DFT results

| crystal | symmetry | case | functional | remark | result | experiment |
|---|---|---|---|---|---|---|
| rhombohedral MoSeTe | R3m, #160 | +2.4% biaxial strain in the (0001) plane | DFT-r2SCAN | - | calculated smallest direct gap 1.248 eV | - |
| orthorhombic Fe2PtCo | Pmmm, #47 | - | DFT-PBEsol | - | density of states within about 0.2 eV of the Fermi level 1.017 states/eV per atom; mean Fermi velocity 3.099 10⁵ m/s; spin polarisation near the Fermi level -58.92 %; largest spin moment on one atom 2.688 μB | - |
| rocksalt ScSb | - | - | DFT (LDA) | - | density of states at the Fermi level 0.176 states/eV per atom; mean Fermi velocity 6.978 10⁵ m/s; shear modulus (Hill average) 40.51 GPa; Young's modulus (Hill average) 103.6 GPa; elastic constant C11 185.9 GPa; elastic constant C12 24.16 GPa | - |
| orthorhombic Ru11Mo | Pmm2, #25 | - | CHGNet 0.3.0 (machine-learned potential) | - | volume 14.1 Å³ per atom | - |
| GaAlTe2 | - | free-standing 2D crystal, +0.8% biaxial strain in its plane | PBE0@PBE | doubtful | electron affinity 3.10 eV | - |
| cubic KHgCl3 | Pm-3m, #221 | - | DFT-PBEsol | without LO-TO splitting | highest zone-center phonon 240 cm⁻¹ | - |
| monoclinic Hf2Zr3Ti3N8 | P2/m, #10 | - | SevenNet-l3i5 (machine-learned potential) | without LO-TO splitting | highest zone-center phonon 552 cm⁻¹ | - |
| cubic MnFePt6 | Fm-3m, #225 | - | PET-OMat-S (machine-learned potential) | without LO-TO splitting | highest zone-center phonon 205 cm⁻¹ | - |
| Ni2AgSn | Fm-3m | +3% uniaxial strain along [111] | DFT-PBEsol | - | density of states within about 0.2 eV of the Fermi level 0.556 states/eV per atom; mean Fermi velocity 6.205 10⁵ m/s; energy relative to the unstrained cell 6.832 meV/atom; uniaxial stress, positive in tension 4.869 GPa | - |
| cubic SrTiO3 | - | -4.5% biaxial strain in the (111) plane, other dimensions held | GLLB-SC | doubtful | hole mass (harmonic mean over directions) 1.373 m_e | - |
| cubic PbMn3V4O12 | Im-3, #204 | - | DFT-PBE | - | density 6.075 g/cm³; mean distance to the nearest neighbour 2.011 Å; lattice constant a 7.487 Å; mean distance from the Pb site to its 12 nearest neighbours 2.703 Å | - |
| monoclinic Ag3PO4 | C2/c, #15 | -1% biaxial strain in the (010) plane | DFT (LDA) | - | electron effective mass 0.60 electron masses | - |
| Cd2Zn8S8TeSe | Pm | +1.5% uniaxial strain along [100] | PET-OMat-S (machine-learned potential) | - | energy relative to the unstrained cell 1.126 meV/atom; uniaxial stress, positive in tension 1.063 GPa | - |
| orthorhombic CoRu | Cmmm, #65 | at 6 GPa | DFT-PBE | - | magnetic moment 1.07 μB per atom | - |
| hexagonal NaNbSe2 | P6_3/mmc, #194 | -2.4% biaxial strain in the (0001) plane | DFT-PBEsol | - | volume 19.3 Å³ per atom | unstrained NaNbSe2 (P63/mmc): volume 20.10 Å³/atom (diffraction) |
| hexagonal CaLi9Co2 | P6/mmm, #191 | - | MACE-MPA-0 (machine-learned potential) | - | volume 18.0 Å³ per atom | - |
| monoclinic La2TaNbO8 | C2, #5 | -0.75% biaxial strain in the (100) plane | DFT-PBEsol | - | energy relative to the unstrained cell 1.127 meV/atom; mean in-plane stress, positive in tension -1.611 GPa | - |
| α-LiAlO2 | R-3m, #166 | +2.4% uniaxial strain along [1-100], other dimensions held | DFT-PBE | - | energy relative to the unstrained cell 5.537 meV/atom; uniaxial stress, positive in tension 8.753 GPa | - |
| tetragonal SnSi7Ge8 | P-4m2, #115 | at 2 GPa | PBE0@PBE | - | calculated smallest direct gap 1.384 eV | - |
| GaSe | - | free-standing 2D crystal, -1.2% biaxial strain in its plane | DFT-r2SCAN | - | energy relative to the unstrained cell 3.187 meV/atom; mean in-plane stress, positive in tension -1.297 N/m | - |
| gamma-TiH | P42/mmc | -1.5% biaxial strain in the (001) plane | DFT-PBEsol | - | density of states within about 0.2 eV of the Fermi level 0.575 states/eV per atom; mean Fermi velocity 2.556 10⁵ m/s; energy relative to the unstrained cell 2.889 meV/atom; mean in-plane stress, positive in tension -3.188 GPa | - |
| hexagonal perovskite CsMgCl3 | - | - | PBEsol+D3(BJ) | - | calculated band gap 5.44 eV | band gap 8.5 eV |
| ZrTiSi2 | Pmn21 | +2% biaxial strain in the (010) plane | optB88-vdW | - | density of states within about 0.2 eV of the Fermi level 0.311 states/eV per atom | - |
| tetragonal W7Mo | P-4m2, #115 | +3% uniaxial strain along [110] | EAM (force field) | - | energy relative to the unstrained cell 14.84 meV/atom; uniaxial stress, positive in tension 9.688 GPa | - |
| cubic HfN | Fm-3m, #225 | on the lattice of TiN | DFT-r2SCAN | - | density of states within about 0.2 eV of the Fermi level 0.238 states/eV per atom; mean Fermi velocity 13.14 10⁵ m/s | - |
| cubic B4N3P | P-43m, #215 | - | DFT-PBEsol | - | hole mass (harmonic mean over directions) 0.407 m_e; shear modulus (Hill average) 266.3 GPa; Young's modulus (Hill average) 611.0 GPa; elastic constant C11 577.0 GPa; elastic constant C12 144.3 GPa | - |
| trigonal In2AlGaN4 | P3m1, #156 | - | DFT-PBE | - | electron effective mass 0.10 electron masses | - |
| monoclinic YScO3 | P2/m, #10 | -0.5% biaxial strain in the (001) plane | DFT-PBE | - | volume 12.6 Å³ per atom | - |
| orthorhombic InB5N4P2 | Amm2, #38 | - | GFN1-xTB (tight binding) | - | lowest optical phonon at the zone centre (negative if imaginary) -345.4 cm⁻¹ | - |
| tetragonal Mo5RuAl2 | P-4m2, #115 | +0.8% biaxial strain in the (110) plane | DFT-PBEsol | - | lattice constant a 4.895 Å; lattice constant c 4.955 Å; density 8.877 g/cm³; mean distance to the nearest neighbour 2.518 Å; shortest distance from Al to its first shell of neighbours 2.721 Å; longest distance from Al to its first shell of neighbours 2.778 Å | - |
| trigonal AlGaN2 | P3m1, #156 | at 3 GPa | AM05 | - | calculated smallest direct gap 2.815 eV | - |
| PbMgO2 | - | free-standing 2D crystal | DFT-PBEsol | - | calculated band gap 2.42 eV | - |